{"compound": "KLiNb2O6", "space_group": "R3m", "system": "biaxial ε_∥ = -0.8%, (0001) plane", "method": "PBE", "volume [Å³ per atom]": 17}
{"compound": "TaGe", "space_group": "Fm-3m", "method": "r2SCAN", "volume [Å³ per atom]": 18}
{"compound": "NaH", "space_group": "Fm-3m", "method": "PBEsol", "volume [Å³ per atom]": 14, "lab value": "volume = 14.53 Å³/atom (diffraction)"}
{"compound": "Pd2Ni2SiGe3", "space_group": "Pm", "system": "biaxial ε_∥ = +3%, (001) plane", "method": "PBEsol", "volume [Å³ per atom]": 15}
{"compound": "ScAlGa6O12", "space_group": "P1", "system": "biaxial ε_∥ = +0.75%, (001) plane", "method": "PBE", "volume [Å³ per atom]": 11}
{"compound": "Zr3Ag4Ge2", "space_group": "P-62m", "method": "PBE", "volume [Å³ per atom]": 19}
{"compound": "LiNbNCl", "space_group": "P-6m2", "system": "under 3 GPa", "method": "PET-OMat-S (machine-learned potential)", "volume [Å³ per atom]": 13}
{"compound": "VAlS3", "space_group": "R32", "method": "PBEsol", "volume [Å³ per atom]": 17}